Computed values

With HSE06@PBE, we obtain for a (11-20)-oriented surface of trigonal sodium palladium carbide Na2PdC2 (space group P-3m1, #164) (8.9 Å thick) a calculated smallest direct gap of 1.655 eV. Experimentally, bulk Na2PdC2 (P-3m1) has a smallest direct gap of 2.09 eV (powder, diffuse reflectance).
With DFT-PBEsol, we obtain for Ta2V3CN4 (space group I4/mmm) an electronic density of states near the Fermi level (within about 0.2 eV) of 0.621 states/eV per atom.
Calculations on an Ag_Si center in rutile-type silicon(IV) oxide (substituted fraction x = 1/8) with DFT (LDA) (remark: doubtful: it includes the strain energy of another functional's geometry) yield a substitution energy E_sub of 10.62 eV.
With DFT-PBEsol, we obtain for the (100) surface of Co2NiSi6 (space group I4/mmm) (5.6 Å film) a surface energy σ of 1.91 J/m².
Calculations on a Ta_Zr center in trigonal ZrMoS3Te (space group P3m1, #156) (substituted fraction x = 1/4) with MACE-MPA-0 (machine-learned potential) (remark: doubtful: it includes the strain energy of another functional's geometry) yield a substitution energy E_sub of 0.81 eV.
With revPBE, we obtain for a (110)-oriented surface of tetragonal magnesium zinc oxide MgZnO2 (space group P4/mmm, #123) (4.2 Å thick) a surface energy σ of 0.81 J/m².
Calculations on a (0001) slab of K (elemental potassium) (about 8 Å thick, with rubidium in place of the outermost potassium) with DFT-PBE yield an electronic density of states near the Fermi level (within about 0.2 eV) of 0.773 states/eV per atom.
With PBEsol+D3(BJ), we obtain for rutile GeO2 (space group P42/mnm) a calculated smallest direct gap of 1.311 eV. Measurements on it find a band gap of 4.68 eV (rutile, 10 K, optical absorption).
With DFT-r2SCAN, we obtain for a Ga_Cd center in chalcopyrite cadmium germanium diarsenide (12.5% Ga doping) an a of 5.971 Å, a unit cell dimension c of 11.32 Å, a mean distance between the dopant and its 4 nearest neighbours of 2.519 Å and a volume change per atom of -0.350 %.
Calculations on a N_O center (3-fold site) in rhombohedral MgZnGe2O6 (space group R3, #146) (substituted fraction x = 1/24) with DFT-r2SCAN yield an a of 4.962 Å, a unit cell dimension c of 13.85 Å, a mean distance between the dopant and its 3 nearest neighbours of 1.973 Å and a volume change per atom of 0.581 %.
Calculations on monoclinic Co-Pt-Ni compound CoPtNi (space group P2/m, #10) with PET-OMat-S (machine-learned potential) yield a V/N of 12.6 Å³ per atom.
With PBE+D3(BJ), we obtain for a neutral Vac_I center in trigonal titanium vanadium iodide TiVI6 (space group P-31m, #162) (supercell size: 24 atoms) an average nearest-neighbor outward relaxation at the defect site of 0.359 Å and a displacement d_max of the most displaced host atom of 0.490 Å.
Calculations on tetragonal molybdenum iron aluminum carbide Mo3Fe3Al2C2 (space group P-4m2, #115) with DFT-PBE yield an electronic density of states near the Fermi level (within about 0.4 eV) of 0.836 states/eV per atom, a spin polarization near E_F of -24.09 % and a highest spin moment of any atom of 1.717 μ_B.
With DFT-PBE, we obtain for a (11-20)-oriented surface of rhombohedral Hg2SeTe (space group R3m, #160) (4.6 Å thick) an electron affinity χ of 4.07 eV.
With DFT-r2SCAN, we obtain for a (11-20)-oriented surface of rhombohedral In2Ga3PAs4 (space group R3m, #160) (4.1 Å thick) a nearest-neighbor distance averaged over all atoms of 2.411 Å, a slab thickness d between the centres of the outermost atoms of 2.863 Å and a closest atom–atom distance of 2.322 Å.
With rev-vdW-DF2, we obtain for a neutral V_N center (site 2 of 2) in hexagonal BN (boron nitride) (space group P-6m2, #187) (supercell size: 36 atoms) a net spin magnetic moment per cell of 0.999 μ_B and a highest spin moment of any atom of 0.095 μ_B.